Q: What does r²SCAN give for hexagonal FeGe (P6/mmm)?
A: The bulk modulus K is 116 GPa.
Experimentally, it has a bulk modulus of 135 GPa (hexagonal kagome parent cell, single crystal, high-pressure single-crystal XRD).

Q: What does r²SCAN give for Ba2NbO4 (I4/mmm)?
A: The bulk modulus K is 122 GPa.

Task: estimate the r²SCAN+U result for Li5Fe4Si6O20 (P1).
Answer: bulk modulus K 79 GPa

Task: estimate the r²SCAN result for FeLa3MnS7 (P6_3).
Answer: bulk modulus K 60 GPa